crystal; symmetry; system; method; result; observed
tetragonal Sr2LuSbO6; I4/m; -; r2SCANh; magnetization M 0.00 μ_B/atom; -
Li2ZnO2; I-42d; -; DFT-r2SCAN; cell volume per atom 10.3 Å³ per atom; -
tetragonal Zr2NiRh5B2; I4/mmm; -; DFT-r2SCAN; "crystallographic density Dx 9.49 g/cm^3; cohesive energy per atom 6.25 eV/atom; electronic density of states at the Fermi level N(EF) 0.597 per eV per atom"; -
CuNiO2; C2/m; -; DFT-r2SCAN; magnetization M 0.75 μ_B/atom; -
monoclinic Hg2AuTe2F; P2_1; -; r2SCAN+D4; computed E_gap 1.47 eV; -
CsSn2O3F3; F-43m; -; DFT-r2SCAN; "shear modulus μ 46 GPa; Young's modulus 117 GPa"; -
cubic LiCuAuSi; F-43m; -; DFT-r2SCAN; magnetization M 0.00 μ_B/atom; -
hexagonal Ho6Rh2Au; P-6; -; DFT-r2SCAN; cell volume per atom 24.3 Å³ per atom; -
hexagonal MnO; P6_3/mmc; transition: Néel; r2SCAN+U fit to orders, Monte Carlo; T_N from exchange constants fitted to spin-configuration energies 153 K; MnO (Fm-3m): Néel temperature 118 K (by neutron diffraction, on a single crystal)
ZnNiMnF6; P42nm; -; r2SCAN+U; cell volume per atom 11.9 Å³ per atom; -
rhombohedral LiNiFeO3; R3m; -; DFT-r2SCAN; magnetization M 0.00 μ_B/atom; -
tetragonal EuSO4; I4_1/a; gap: HSE06, wavelength: 589, thickness: 500; an independent-particle absorption spectrum (r2SCAN, shifted to HSE06's gap); "computed absorption onset relative to the band gap 0.12 eV; spread in the absorption edge across light polarizations 0.00 eV; optical absorption coefficient α at 589 nm 0.00 per μm; theoretical maximum solar cell efficiency for a film 500 nm thick 0.0 %; index of refraction at 589 nm 1.76; optical birefringence at 589 nm 0.010"; EuSO4 (BaSO4 type, Pnma): refractive index 1.666 (single crystal, at 589 nm, least principal value)